MACE-MPA-0 (machine-learned potential) predicts that Ni7Al2Pb2 (space group P-6m2) has an average volume per atom of 14 Å³ per atom. PET-OMat-S (machine-learned potential) predicts that Si4 Ta3 Zr1 (space group Pmm2) has an average volume per atom of 17 Å³ per atom. MACE-MPA-0 (machine-learned potential) gives C2 Mo1 N4 Nb1 Ta4 (space group P3m1) an average volume per atom of 11 Å³ per atom. WC predicts that tausonite (SrTiO3) has an average volume per atom of 12 Å³ per atom. Experiment gives it a volume of 11.85 Å³/atom (diffraction). DFT (PBE) predicts that Na2MnCl4 (space group Pbam) (+3% uniaxial strain along [001]) has an average volume per atom of 23 Å³ per atom. Measurements on unstrained Na2MnCl4 (Pbam) find a volume of 22.66 Å³/atom (diffraction). DFT (r2SCAN) predicts that Bi1 O6 Pb2 Sc1 (space group Amm2) has an average volume per atom of 15 Å³ per atom. PET-MAD-S 1.6+D3(BJ) (machine-learned potential) predicts that Mo3 S8 W1 (space group Pmm2) (ε_biax = -0.75% in the (010) plane) has an average volume per atom of 18 Å³ per atom. EAM (force field) predicts that Ta1 Ti1 (space group Cmmm) (uniaxially strained by +2.4% along [100]) has an average volume per atom of 18 Å³ per atom. rev-vdW-DF2 gives face-centered cubic W an average volume per atom of 16 Å³ per atom. As measured, W (Im-3m) has a volume of 15.85 Å³/atom (298 K, diffraction). GFN1-xTB (tight binding) predicts that Mo2 Nb1 S8 Ti1 (space group P3m1) (ε_biax = +1% in the (0001) plane) has an average volume per atom of 17 Å³ per atom. r2SCAN+SOC gives Pd an average volume per atom of 15 Å³ per atom. In the lab, Pd (Fm-3m) shows a volume of 14.71 Å³/atom (diffraction). DFT (r2SCAN) predicts that K5 Na1 S3 (space group P-62m) has an average volume per atom of 33 Å³ per atom. DFT (PBEsol) predicts that Al2 As1 Sb1 (space group P-4m2) has an average volume per atom of 27 Å³ per atom. PBE+D3(BJ) gives 15R-ZnS (space group R3m) (at 12 GPa) an average volume per atom of 17 Å³ per atom. Experiment gives ZnS (15-layer polytype, R3m) at ambient pressure a volume of 19.85 Å³/atom (diffraction). PBE+U gives F12 Mn3 Rb2 Sn1 (space group R-3m) an average volume per atom of 19 Å³ per atom. DFT (PBE) predicts that A15 Nb3Bi has an average volume per atom of 19 Å³ per atom. PET-OMat-S (machine-learned potential) predicts that Cr1 Hf1 O6 Sr2 (space group P4/mmm) has an average volume per atom of 13 Å³ per atom. PET-OMAD-S (machine-learned potential) gives In1 N7 Sc5 Y1 (space group Cm) (ε_biax = -2% in the (001) plane) an average volume per atom of 11 Å³ per atom. LAK predicts that C2 Pt1 Rb2 (space group P-3m1) has an average volume per atom of 27 Å³ per atom. Measurements on it find a volume of 26.08 Å³/atom (diffraction). DFT (PBEsol) gives AlCu (space group P-1) an average volume per atom of 14 Å³ per atom. Experiment gives AlCu (C2/m) a volume of 14.03 Å³/atom (diffraction). MACE-MPA-0 (machine-learned potential) predicts that Ce2Pt2CdPb (space group Cm) (+3% biaxial strain in the (001) plane) has an average volume per atom of 26 Å³ per atom. DFT (PBEsol) predicts that Mg1 Te2 Zn1 (space group P3m1) has an average volume per atom of 31 Å³ per atom. SevenNet-0 (machine-learned potential) gives α-HFeO2 an average volume per atom of 9 Å³ per atom. In experiments on it, the volume is 8.63 Å³/atom (273 K, diffraction). SevenNet-0 (machine-learned potential) gives Na2O (space group P63/mmc) an average volume per atom of 13 Å³ per atom. In the lab, Na2O (Fm-3m) shows a volume of 14.25 Å³/atom (diffraction). MACE-MPA-0 (machine-learned potential) predicts that As2 Mg1 O7 Zn1 (space group C2) has an average volume per atom of 12 Å³ per atom. rev-vdW-DF2 gives O6 Si2 Sn1 (space group C2) (uniaxially strained by -1% along [001]) an average volume per atom of 14 Å³ per atom. DFT (PBEsol) predicts that Mg1 Se2 Zn1 (space group R3m) has an average volume per atom of 24 Å³ per atom. DFT (PBEsol) gives La1 Lu1 Ru6 Si4 (space group P6/mmm) (pressure: 3 GPa) an average volume per atom of 16 Å³ per atom. DFT (PBE) gives Al8 Cu1 Nb1 Rh2 (space group Cmmm) an average volume per atom of 18 Å³ per atom. SevenNet-l3i5 (machine-learned potential) gives Mg1 O3 Zn2 (space group I-4m2) an average volume per atom of 12 Å³ per atom. PET-OMAD-S (machine-learned potential) gives In3 N7 Sc4 (space group R3m) an average volume per atom of 12 Å³ per atom. PBE+D3(BJ) predicts that Al1 As3 B2 (space group P-6m2) (pressure: 4 GPa) has an average volume per atom of 16 Å³ per atom.